Computed values

AgMnInTe3 (space group Cm), spins 120° spiral by HSE06 => highest spin moment of any atom 4.380 μ_B, E − E(FM start) -36.47 meV per Mn atom
C5H16N2O10P2 (space group P-1) by rVV10 => atomic volume 8.7 Å³ per atom; vs observed: volume 8.76 Å³/atom (193 K, diffraction)
PdAu6In (space group I4/mmm) by PBEsol => lowest zone-centre optic mode frequency (negative when imaginary) 49.87 cm^-1
Ag2MnF6 (space group C2/m) by MGGAC (remark: doubtful) => electron effective mass m* 1.72 mₑ
BaCeCo2O6 (space group P4/mmm) by r2SCAN => formation enthalpy -2.27 eV atom⁻¹
SiCl4 (space group I-43m) by HSE06+D3 => atomic volume 36.7 Å³ per atom
VNiGe (space group Pnma) by HSE06 => N(E) within ~0.4 eV of E_F 0.480 states/eV per atom
LaIr2Zn2 (space group I4/mmm) by PBEsol => atomic volume 18.1 Å³ per atom
FeMnPt3Ni (space group P4mm) by r2SCAN-L (remark: not the ground state) => net magnetization 1.40 Bohr magnetons per atom
NdNi4Cu (space group Cmmm), under biaxial strain of +1.5% in the (001) plane by PBEsol (remark: doubtful: the run may have ended in a false, metastable or unconverged electronic or spin state) => net magnetization 0.40 Bohr magnetons per atom
MgGa2O4 (space group Cmce) by HSEsol => computed bandgap 3.65 eV
ZrFeSb (space group P63mc) by PBEsol => N(E) within ~0.2 eV of E_F 0.715 states/eV per atom, spin polarisation in the vicinity of the Fermi level -85.09 %, highest spin moment of any atom 1.025 μ_B, MCA energy (positive for easy-axis anisotropy) -0.058 meV/atom, magnetocrystalline anisotropy energy density (positive for an easy axis) -0.523 MJ/m³, orbital moment m_orb of the most strongly magnetic element 0.039 μ_B
Ca4Mg2As2BiSb (space group Cm) by PBEsol => atomic volume 27.6 Å³ per atom
NbMnRuGa (space group F-43m), -4.5% biaxial strain in the (001) plane, other dimensions held by MACE-MPA-0 (machine-learned potential) => strain-induced change in total energy 102.4 meV/atom, avg. in-plane stress (+ = tension) -27.93 GPa
B2 CoFe (space group Pm-3m) by HSE12s => net magnetization 2.50 Bohr magnetons per atom; vs observed: saturation moment per atom 2.4 μB (nearly complete atomic order)
HfVO4 (space group P4/nmm) by HLE17 => N(E) within ~0.4 eV of E_F 0.184 states/eV per atom, spin polarisation in the vicinity of the Fermi level 83.27 %, highest spin moment of any atom 1.286 μ_B
FeCuSi (space group Cmcm), at 16 GPa by HISS => net magnetization 0.00 Bohr magnetons per atom
LaLiIn5 (space group P4/mmm) by rev-vdW-DF2 (remark: doubtful: it includes the strain energy of another functional's geometry) => formation enthalpy -0.34 eV atom⁻¹
TiSnTaS6 (space group P3m1), uniaxial strain ∥ [11-20]: -1% by r2SCAN+D3(BJ) => N(E) within ~0.2 eV of E_F 0.292 states/eV per atom, strain-induced change in total energy 0.944 meV/atom, uniaxial stress (tension positive) -1.486 GPa
CsLaS2 (space group P6_3/mmc) by HSE06 => computed bandgap 3.43 eV
C8H6IN (space group P-1) by r2SCAN+D3(BJ) => computed E_g (direct) 3.402 eV
UOs2 (space group Fd-3m) by r2SCAN => net magnetization 0.67 Bohr magnetons per atom
KCu4S3 (space group P4/mmm), under biaxial strain of +1% in the (001) plane by MS-PBEl => N(E) within ~0.2 eV of E_F 0.509 states/eV per atom
Mn4Ni5 (space group I4/mmm), -3% biaxial strain in the (001) plane by PBEsol (remark: not the ground state) => ε_⊥ (normal to the (001) plane) 3.522 %